Computed values

| Formula | Symmetry | Case | Method | Remark | Volume per atom [Å³/atom] | lab value |
|---|---|---|---|---|---|---|
| half-Heusler PtScSb | - | - | PBEsol | - | 20.9 | - |
| rhombohedral zirconium hafnium nitride ZrHfN2 | #166 | - | PET-OMAD-S (machine-learned potential) | - | 11.6 | - |
| K2Te | Fm-3m | at 3 GPa | PBE+D4 | - | 39.1 | K2Te (Fm-3m) at ambient pressure: volume = 46.50 Å³/atom (diffraction) |
| Hf2Au | I4/mmm | +0.8% biaxial strain in the (001) plane | r²SCAN | - | 20.4 | unstrained Hf2Au (I4/mmm): volume = 20.19 Å³/atom (diffraction) |
| tetragonal intermetallic NbRuPtIr | #99 | - | PET-MAD-S 1.6 (machine-learned potential) | - | 15.2 | - |
| MgO | Fm-3m | at 6 GPa | PBE+D3(BJ) | - | 9.0 | MgO (Fm-3m) at ambient pressure: volume = 9.28 Å³/atom (77 K, diffraction) |
| rock-salt LaTe | #225 | - | PET-OMAD-S (machine-learned potential) | - | 32.6 | volume = 33.32 Å³/atom (diffraction) |
| Ta3Sn | Pm-3n | - | r²SCAN | - | 18.6 | volume = 18.36 Å³/atom (diffraction) |
| hR3-CaSi2 | - | - | PBEsol | - | 21.9 | CaSi2 (P-3m1): volume = 22.25 Å³/atom (diffraction) |
| cubic titanium palladium silicide TiPdSi | #216 | - | AM05 | - | 16.3 | - |
| L21 AlPd2Hf | - | - | PET-OMAD-S (machine-learned potential) | - | 16.0 | - |
| TiO2-II | Pbcn | - | r²SCAN | - | 10.3 | TiO2 (P42/mnm): volume = 10.40 Å³/atom (diffraction) |
| NaCl-type BaS | - | - | rSCAN | - | 33.3 | volume = 32.58 Å³/atom (diffraction) |
| YCu | Pm-3m | - | PBE | - | 21.1 | - |
| hexagonal cobalt telluride CoTe | #194 | - | PBE | - | 18.1 | - |
| fluorite CdF2 | Fm-3m | at 3 GPa | r²SCAN | - | 12.7 | CdF2 (Fm-3m) at ambient pressure: volume = 13.03 Å³/atom (diffraction) |
| tetragonal CdLiPS4 | #82 | - | PBEsol | - | 22.9 | - |
| LaHg2 | P6/mmm | - | PET-OMAD-S (machine-learned potential) | - | 25.1 | volume = 25.83 Å³/atom (diffraction) |
| zinc-blende ZnO | - | - | rSCAN | - | 11.8 | ZnO (P63mc): volume = 11.90 Å³/atom (293 K, diffraction) |
| L12 InAg3 | - | under biaxial strain of -1.5% in the (001) plane | PBEsol | doubtful: the k-mesh, or the interpolation on it, may be too coarse | 17.7 | unstrained InAg3 (Pm-3m): volume = 17.79 Å³/atom (diffraction) |
| delafossite RhCuO2 | #166 | under biaxial strain of -0.8% in the (0001) plane | PBEsol | - | 11.6 | unstrained RhCuO2 (R-3m): volume = 11.71 Å³/atom (diffraction) |
| zinc-blende SiGe | - | under biaxial strain of -1.6% in the (001) plane | GFN1-xTB (tight binding) | - | 22.8 | - |
| cubic beryllium tungsten oxide BeWO4 | #216 | - | LDA | - | 19.3 | - |
| orthorhombic intermetallic Mg5Al3 | #38 | - | EAM (force field) | - | 20.2 | - |